Computed values

ordered Hf0.5Ti0.5Se2 [Cmmm] was studied in vdW-DF-cx, where its cell volume per atom equals 24 Å3/atom.

half-Heusler VNiSb was studied in DFT (PBE), where its cell volume per atom equals 17 Å3/atom.

Within r2SCAN meta-GGA, CaF2-type cobalt disilicide is found to have a cell volume per atom of 13 Å3/atom. Experiment gives it a volume of 12.87 Å³/atom (diffraction).

Bi1 K1 O6 Ti2 [Fm-3m] was studied in DFT (PBE), where its cell volume per atom equals 12 Å3/atom.

wurtzite-derived magnesium germanium nitride was studied in PET-OMat-S (machine-learned potential), where its cell volume per atom equals 12 Å3/atom.

ordered ZnSe0.5Te0.5 [P2] was studied in MACE-MPA-0 (machine-learned potential), where its cell volume per atom equals 24 Å3/atom.

Within r2SCAN+D3(BJ), Se4 Sn1 Zr1 [P-3m1] is found to have a cell volume per atom of 26 Å3/atom.

Al2 O6 Sr1 Zr1 [R32] was studied in DFT (PBE), where its cell volume per atom equals 10 Å3/atom.

Co1 Cu1 Ni1 [Imm2] (biaxially strained by +1.5% in the (100) plane) was studied in DFT (PBEsol), where its cell volume per atom equals 11 Å3/atom.

Within DFT (PBE), Pb2 Sn2 Ti2 Zr1 [Fmmm] is found to have a cell volume per atom of 23 Å3/atom.

Within PBE+D3(BJ), NbReS4 [R3m] (at 1.5 GPa) is found to have a cell volume per atom of 17 Å3/atom.

Within DFT (PBE), SrCa2F6 [P-3m1] is found to have a cell volume per atom of 15 Å3/atom.

Within DFT-LDA, F4 Mn1 Na2 [I4/mmm] is found to have a cell volume per atom of 13 Å3/atom.

Within r2SCAN+D3(BJ), ordered GaSe0.625S0.375 [Cm] (biaxially strained by -3.6% in the (100) plane) is found to have a cell volume per atom of 22 Å3/atom.

Within MACE-MPA-0+D3(BJ) (machine-learned potential), Al2 Hf1 Mg1 O6 [P4/mmm] is found to have a cell volume per atom of 10 Å3/atom.

As1 Br1 In1 Tl1 [Fmmm] (biaxially strained by -1% in the (100) plane) was studied in DFT (PBE), where its cell volume per atom equals 31 Å3/atom.

Within DFT (PBEsol), Ni2GeSi [P21/m] is found to have a cell volume per atom of 12 Å3/atom.

Mo2Al [Fm-3m] was studied in PET-OMat-S (machine-learned potential), where its cell volume per atom equals 18 Å3/atom.

Within SevenNet-l3i5 (machine-learned potential), C1 O6 Si2 [C2] ([010] axis strained uniaxially by +2%) is found to have a cell volume per atom of 11 Å3/atom.

Within r2SCAN meta-GGA, Cd1 N2 Si1 [R3m] (biaxially strained by -0.5% in the (0001) plane) is found to have a cell volume per atom of 12 Å3/atom.

Within MACE-MPA-0 (machine-learned potential), C3 Hf3 Mo2 N3 W1 [P31m] (biaxially strained by -2% in the (0001) plane) is found to have a cell volume per atom of 11 Å3/atom.

Within PET-MAD-S 1.6 (machine-learned potential), CdO [Fm-3m] is found to have a cell volume per atom of 13 Å3/atom. In experiments on CdO (Fm-3m), the volume is 12.95 Å³/atom (diffraction).

cubic indium nitride was studied in DFT (PBE), where its cell volume per atom equals 16 Å3/atom. Experiment gives InN (P63mc) a volume of 15.39 Å³/atom (diffraction).

Within DFT (PBEsol), SnGeSi2O8 [Cmm2] (-1% biaxial strain in the (001) plane) is found to have a cell volume per atom of 9 Å3/atom.